Formula, Space group, System, Theory, Remark, Result, experiment
MoN₂W, "P3m1, no. 156", -, PET-OMat-S (machine-learned potential), -, bulk elastic modulus 368 GPa, -
Hf₂SSe₂Te, -, "substitutional niobium on the hafnium site (next to 2 S, 2 Se and 2 Te) in a sheet, Nb doping level: 12.5%", DFT (r2SCAN), -, separation of the outermost nuclei along the surface normal 3.393 Å; average distance from the dopant site to its 6 nearest neighbors 2.657 Å; relative variation of the area per atom -1.756 %, -
α-Pt₂Si, -, -, PET-OMAD-S (machine-learned potential), doubtful, G_Hill 40.39 GPa; aggregate Young's modulus Y (VRH) 114.2 GPa; elastic stiffness constant C11 285.3 GPa; elastic stiffness constant C12 174.8 GPa; elastic stiffness constant C13 204.4 GPa; elastic stiffness constant C33 260.1 GPa, -
InAlPAs, R3m, "(11-20) surface, 8.2 Å film", SevenNet-0 (machine-learned potential), -, surface formation energy 0.56 J/m2, -
Al, Fm-3m, "(111) surface, 13.8 Å film", RPBE+D3, -, computed band gap E_g 0.00 eV, "bulk Al (Fm-3m): band gap = 0 eV (a metal, no gap)"
alpha-quartz GeO₂(0001) slab, "P3₂21, no. 154", slab thickness = 5.7 Å, DFT (LDA), -, computed band gap E_g 1.78 eV, "bulk GeO2 (hexagonal, quartz type, P3121): band gap = 6.6 eV"
chalcopyrite ZnGeAs2, I-42d, -, DFT (PBE), -, a-axis lattice constant 5.763 Å; c-axis lattice parameter 11.33 Å, "a = 5.672, c = 11.153 Å (chalcopyrite, 298 K)"
FeGa₃, "P4₂/mnm, no. 136", -, PET-OMat-S (machine-learned potential), -, heat of formation -0.23 eV per atom, "formation enthalpy = -99.2 kJ/mol (powder, 298 K, direct synthesis calorimetry)"